DFT results

Crystal & Space group & System & Functional & Remark & Result & experimental value \\
\hline
ordered Ba$_{0.25}$Sr$_{0.75}$NiSi & I4mm & at 3 GPa & PET-MAD-S 1.6 (machine-learned potential) & - & lowest optical phonon at the zone centre (negative if imaginary) 91.70 cm⁻¹ & - \\
epsilon-Fe$_3$N & - & - & MACE-MPA-0 (machine-learned potential) & - & lowest optical phonon at the zone centre (negative if imaginary) 112.2 cm⁻¹ & - \\
AuCuGa$_2$O$_4$ & P$\bar{6}$m2 & - & DFT (r2SCAN) & - & lowest optical phonon at the zone centre (negative if imaginary) 50.50 cm⁻¹ & - \\
SrCaCdTeO$_6$ & Cm & on the lattice of SrCaMgTeO6 & DFT (r2SCAN) & - & lowest optical phonon at the zone centre (negative if imaginary) 33.73 cm⁻¹; mean electronic relative permittivity 3.763; long-wavelength refractive index (mean over directions) 1.940 & - \\
A15 Nb$_3$Rh & - & +1.5% biaxial strain in the (001) plane & DFT (r2SCAN) & - & lowest optical phonon at the zone centre (negative if imaginary) 101.3 cm⁻¹ & - \\
ordered Mg$_{0.25}$Cd$_{0.75}$S$_{0.5}$Se$_{0.5}$ & R3m & - & DFT-PBEsol & - & lowest optical phonon at the zone centre (negative if imaginary) 28.85 cm⁻¹ & - \\
Si$_2$GeGa & Cm & - & PET-OMAD-S (machine-learned potential) & doubtful: it relaxed to a cell whose proportions differ from the given one's by over 8% & lowest optical phonon at the zone centre (negative if imaginary) 83.57 cm⁻¹ & - \\
BaCdBiH & P3m1 & - & MACE-MPA-0 (machine-learned potential) & - & lowest optical phonon at the zone centre (negative if imaginary) 70.15 cm⁻¹ & - \\
CaNi3ZnAl & P2/m & - & DFT (LDA) & - & lowest optical phonon at the zone centre (negative if imaginary) 115.0 cm⁻¹ & - \\
MgTlBiCl$_6$ & P312 & - & DFT (r2SCAN) & - & lowest optical phonon at the zone centre (negative if imaginary) 26.05 cm⁻¹ & - \\
InGaAsBi & P3m1 & on the lattice of InGaPBi & DFT (r2SCAN) & - & lowest optical phonon at the zone centre (negative if imaginary) 29.12 cm⁻¹ & - \\
Ge2N2S & I4/mmm & - & DFT-PBEsol & - & lowest optical phonon at the zone centre (negative if imaginary) -205.6 cm⁻¹ & - \\
MgLa$_2$SiO$_6$ & C2/m & - & DFT (r2SCAN) & - & lowest optical phonon at the zone centre (negative if imaginary) 27.06 cm⁻¹; mean electronic relative permittivity 4.365; long-wavelength refractive index (mean over directions) 2.089 & - \\
Mn$_2$CoIn & F$\bar{4}$3m & -0.5% biaxial strain in the (111) plane & DFT-PBEsol & not the ground state & lowest optical phonon at the zone centre (negative if imaginary) 154.6 cm⁻¹ & - \\
Zr2N & I41/amd & +3% biaxial strain in the (001) plane & HSEsol & - & lowest optical phonon at the zone centre (negative if imaginary) 168.5 cm⁻¹ & - \\
HfW$_5$Ga$_2$ & P$\bar{4}$m2 & - & DFT-PBEsol & - & lowest optical phonon at the zone centre (negative if imaginary) 81.32 cm⁻¹ & - \\
Cd2Al2S2Se3 & P-3m1 & on the lattice of Mg2Al2S2Se3 & HSE06+D3 & - & lowest optical phonon at the zone centre (negative if imaginary) 38.91 cm⁻¹ & - \\
LiAuH$_2$ & R$\bar{3}$m & - & PBEsol+D3 & - & lowest optical phonon at the zone centre (negative if imaginary) 267.2 cm⁻¹ & - \\
RbCl$_2$F & P4/mmm & - & DFT-PBEsol & - & lowest optical phonon at the zone centre (negative if imaginary) 47.66 cm⁻¹; mean electronic relative permittivity 3.217; long-wavelength refractive index (mean over directions) 1.794; birefringence (extraordinary less ordinary index) 0.869 & - \\
SnS$_2$ & Pna2$_1$ & - & DFT (r2SCAN) & - & lowest optical phonon at the zone centre (negative if imaginary) 46.03 cm⁻¹; mean lattice thermal conductivity at 300 K 1.287 W/(m K); mean lattice thermal conductivity at 300 K with a single isotope of each element 1.297 W/(m K) & SnS2 (P-3m1): thermal conductivity 3.45 W/(m K) (nanostructure, 16 nm, in the basal plane, 295 K, microfabricated thermoelectric measurement platform) \\
ordered Mg$_{0.5}$Hg$_{0.5}$S & R$\bar{3}$m & at 2 GPa & DFT (r2SCAN) & - & lowest optical phonon at the zone centre (negative if imaginary) 80.42 cm⁻¹ & - \\
GeSn$_2$ & P3m1 & - & SevenNet-0 (machine-learned potential) & - & lowest optical phonon at the zone centre (negative if imaginary) 20.17 cm⁻¹ & - \\
In$_2$AlP$_2$As & P3m1 & -4.5% biaxial strain in the (0001) plane & DFT-PBEsol & - & lowest optical phonon at the zone centre (negative if imaginary) 43.82 cm⁻¹; mean lattice thermal conductivity at 300 K 23.57 W/(m K); lattice thermal conductivity across the c axis at 300 K 24.17 W/(m K); lattice thermal conductivity along the c axis at 300 K 22.36 W/(m K); mean lattice thermal conductivity at 300 K with a single isotope of each element 23.62 W/(m K) & - \\
LaIr2B2N & I4/mmm & +1.6% uniaxial strain along [001] & DFT-PBEsol & - & lowest optical phonon at the zone centre (negative if imaginary) 104.3 cm⁻¹ & - \\
Fr$_2$CuAgO$_4$ & Amm2 & +1% uniaxial strain along [100] & DFT-PBEsol & - & lowest optical phonon at the zone centre (negative if imaginary) 42.36 cm⁻¹ & - \\
SrCaNBr & R3m & - & DFT-PBEsol & - & lowest optical phonon at the zone centre (negative if imaginary) 84.78 cm⁻¹; mean electronic relative permittivity 5.158; mean lattice thermal conductivity at 300 K 3.528 W/(m K); lattice thermal conductivity across the c axis at 300 K 4.063 W/(m K); lattice thermal conductivity along the c axis at 300 K 2.458 W/(m K); mean lattice thermal conductivity at 300 K with a single isotope of each element 3.558 W/(m K) & - \\
Al$_2$Ti$_4$O$_{11}$ & P$\bar{1}$ & - & HSE06+D3(BJ) & - & lowest optical phonon at the zone centre (negative if imaginary) 82.02 cm⁻¹ & - \\
BeHg$_4$S$_5$ & I$\bar{4}$ & - & DFT-PBEsol & - & lowest optical phonon at the zone centre (negative if imaginary) 30.88 cm⁻¹ & - \\
LiSc$_2$TaO$_6$ & P2$_1$/c & - & DFT (r2SCAN) & - & lowest optical phonon at the zone centre (negative if imaginary) 45.81 cm⁻¹; mean electronic relative permittivity 4.412; long-wavelength refractive index (mean over directions) 2.100 & - \\
MnFe2Si & Fm-3m & +0.8% biaxial strain in the (110) plane & DFT-PBEsol & - & lowest optical phonon at the zone centre (negative if imaginary) 241.2 cm⁻¹ & - \\
CaPtP & P6$_3$/mmc & - & hybrid DFT (HSE06) & - & lowest optical phonon at the zone centre (negative if imaginary) 57.67 cm⁻¹ & - \\
BaTiS3 & C2/m & - & PET-OMAD-S (machine-learned potential) & - & lowest optical phonon at the zone centre (negative if imaginary) -69.92 cm⁻¹ & - \\